First-principles data

1. ordered Ga₀.₇₅Al₀.₂₅P (space group Amm2), -1% biaxial strain in the (001) plane: PBE0@PBE calculated energy band gap 2.86 eV
2. W2Mo2Se3Te5 (space group Pm): LDA calculated energy band gap 0.00 eV
3. Ba2Zr6BCl17 (space group I4/m): PBE0@PBE calculated E_g (direct) 2.464 eV
4. NbP (space group I41md): r2SCAN cell volume per atom 16.1 Å³/atom
5. sodium niobate (NaNbO₃) (space group Pm3̄m): r2SCAN cell length a 3.947 Å, crystallographic density D_x 4.427 g/cm3, avg. NN distance r_NN 2.137 Å [experiment: a = 3.9 Å (E2_1 (perovskite type), listed as cubic, diffraction); NaNbO3 (perovskite type): density = 4.556 g/cm³ (X-ray cell volume)]
6. O₅SbTa (space group Cmcm): PBEsol ΔH_f -1.93 eV/atom
7. MgZn3O4 (space group P1), Cm order with 42% unlike pairs: SevenNet-0+D3(BJ) (machine-learned potential) cell volume per atom 12.1 Å³/atom
8. D022 titanium trialuminide: LAK mean density of states in a window of roughly ±0.2 eV centred on E_F 0.388 states/eV per atom, mean Fermi speed 5.211 10⁵ m/s
9. ordered W₀.₂₅Mo₀.₇₅S₂ (space group Pmm2): PBE+D3(BJ) lowest Γ-point phonon frequency excluding acoustic modes (imaginary reported as negative) 34.05 cm-1
10. olivine lithium manganese arsenate, +1% uniaxial strain along [001]: PBE (remark: not the ground state) electron band mass 0.42 m_0
11. vacancy-ordered double perovskite cesium hexachlorotitanate, at 6 GPa: GW (G₀W₀@PBE) calculated E_g (direct) 4.523 eV
12. LiLa4NiO8 (space group Cmmm): PBE+U cell volume per atom 13.1 Å³/atom
13. Fe₂Ni₃Pt₃ (space group C2/m), +2% biaxial strain in the (001) plane, other dimensions held: PBE avg. NN distance r_NN 2.602 Å, shortest center-to-vertex distance in the Pt coordination polyhedron 2.625 Å, maximum first-shell Pt–neighbour separation r_max 2.816 Å
14. O₇WZn₄ (space group F4̄3m), +2% biaxial strain in the (111) plane: LDA cell volume per atom 12.6 Å³/atom
15. InGaO3 (space group Pnma): MACE-MPA-0 (machine-learned potential) cell volume per atom 10.9 Å³/atom [experiment: InGaO3 (P63/mmc): volume = 11.42 Å³/atom (diffraction)]
16. ordered Hf₀.₂₅Zr₀.₇₅O₂ (space group Amm2): HSE06@PBE calculated energy band gap 6.17 eV
17. O3-NaO₂Sc (space group R3̄m), +4.5% biaxial strain in the (0001) plane: PBEsol cell length a 3.292 Å, unit cell dimension c 15.89 Å, crystallographic density D_x 3.338 g/cm3, avg. NN distance r_NN 2.251 Å, shortest center-to-vertex distance in the Sc coordination polyhedron 2.175 Å, maximum first-shell Sc–neighbour separation r_max 2.175 Å [experiment: unstrained NaO2Sc (R-3m): a = 3.166, c = 16.27 Å (diffraction)]
18. Pb2CGe (space group Cm), -3% biaxial strain in the (100) plane: PBEsol cell volume per atom 22.9 Å³/atom
19. Ga3N2P (space group P3m1), +2.4% biaxial strain in the (0001) plane, other dimensions held: LDA calculated energy band gap 0.00 eV
20. Cu₃S₂Se (space group P6̄m2), -4.5% biaxial strain in the (0001) plane: SevenNet-l3i5 (machine-learned potential) energy difference ΔE with respect to the unstrained lattice 47.08 meV per atom, mean in-plane normal stress in the tension-positive convention -10.15 GPa
21. Hf₂O₈PbSi (space group Imm2), on the lattice of SnHf2SiO8: PBEsol calculated E_g (direct) 1.301 eV
22. ordered Sb₀.₅P₁.₅Ga₀.₅Al₀.₅ (space group P3m1): PBE cell volume per atom 24.4 Å³/atom
23. AlAs₃Ga₂ (space group Imm2), +1.6% uniaxial strain along [010]: PBE (remark: doubtful) direction-averaged optical dielectric constant 13.82, directionally averaged long-wavelength refractive index 3.717
24. Al₃Pd₅ (space group Pbam), +3% biaxial strain in the (010) plane, other dimensions held: MEAM (force field) energy difference ΔE with respect to the unstrained lattice 26.73 meV per atom, mean in-plane normal stress in the tension-positive convention 9.638 GPa